Calculated properties

## Ni4InGe (space group P-6m2)
DFT (PBE) results
atomic volume: 13.1 Å3/atom

## La4Ni3O8 (space group I4/mmm), +2% biaxial strain in the (001) plane
DFT (PBE) results
magnetic moment per atom: 0.12 μB/atom

## ordered Mg0.6Zn0.4O (space group R-3m)
rigid-ion Morse (force field) results
atomic volume: 9.3 Å3/atom

## Au4BeS6 (space group R-3m)
DFT (PBE) results
atomic volume: 23.5 Å3/atom

## Ni6PtFe (space group P4/mmm), (110) in-plane biaxial strain of +1%
SevenNet-l3i5 (machine-learned potential) results
atomic volume: 11.6 Å3/atom

## TiZr6N7 (space group R-3m), (0001) in-plane biaxial strain of +0.5%
DFT (r2SCAN) results
DOS within ~0.4 eV of EF: 0.328 states/eV per atom

## Pd5Co2Fe (space group Pm)
DFT (PBEsol) results
DOS within ~0.2 eV of EF: 0.922 states/eV per atom
near-EF spin polarization: -66.10 %
largest atomic spin magnetic moment: 2.990 μB

## orthorhombic magnesium silicon nitride
DFT (LDA) results
calculated Eg: 4.21 eV
experimental value: band gap = 5.6 eV (X-ray emission and absorption)

## ordered InSe0.75S0.25, freestanding sheet
DFT (r2SCAN) results
remark: doubtful
IP: 6.27 eV

## ZnBeS2 (space group P3m1)
MACE-MPA-0 (machine-learned potential) results
lowest zone-centre optic mode frequency (negative when imaginary): 116.9 cm⁻¹

## Al5Ga2As7 (space group C2), (100) in-plane biaxial strain of +3%
DFT (PBEsol) results
me*: 0.07 m_e

## hexagonal cadmium telluride (space group P6_3mc)
AM05 results
calculated Eg: 0.85 eV
experimental value: CdTe (P63mc): band gap = 1.47 eV (film, UV-Vis absorption)